Simulation summary

Ru4TlSb9Te3 [R3]
functional: DFT (r2SCAN)
cell volume per atom: 24 A^3/atom

Ga6TeSe4S4 [Pmmn]
functional: HSE06+D3
cell volume per atom: 24 A^3/atom

GaLaGeH [P3m1]
functional: DFT (r2SCAN)
cell volume per atom: 18 A^3/atom

Ti$_2$O$_3$F$_2$ [Immm]
functional: DFT (r2SCAN)
cell volume per atom: 13 A^3/atom

dolomite CaMg(CO3)2 [R-3]
functional: DFT (r2SCAN)
cell volume per atom: 11 A^3/atom
experiment: volume = 10.69 Å³/atom (diffraction)

Al$_2$MgSiAs$_4$ [I$\bar{4}$2m]
functional: DFT (r2SCAN)
cell volume per atom: 23 A^3/atom

Ga$_2$AgSi$_2$AsP$_4$ [P1]
functional: DFT (r2SCAN)
cell volume per atom: 20 A^3/atom

barium digermanate [Cmce]
functional: hybrid DFT (HSE06)
cell volume per atom: 12 A^3/atom

AgCu$_2$Pd$_4$H$_3$ [I4mm]
functional: r²SCAN+rVV10
cell volume per atom: 11 A^3/atom

In$_5$RbTe$_8$ [I$\bar{4}$m2]
functional: r²SCAN+rVV10
cell volume per atom: 38 A^3/atom

AgCu4Ta3O12 [P-1]
functional: r²SCAN+U
cell volume per atom: 11 A^3/atom

Zn2Ru5Te12 [Pmn21]
functional: r²SCAN+rVV10
cell volume per atom: 24 A^3/atom

Li$_3$BO [Immm]
functional: DFT (r2SCAN)
cell volume per atom: 10 A^3/atom

NbPaO$_5$ [Pnma]
functional: revTPSS
cell volume per atom: 14 A^3/atom

MnNaB$_4$ [Pbam]
functional: DFT (r2SCAN)
cell volume per atom: 9 A^3/atom

silicon carbide [P$\bar{3}$m1]
functional: DFT (r2SCAN)
cell volume per atom: 11 A^3/atom
experiment: SiC (R3m): volume = 10.35 Å³/atom (diffraction)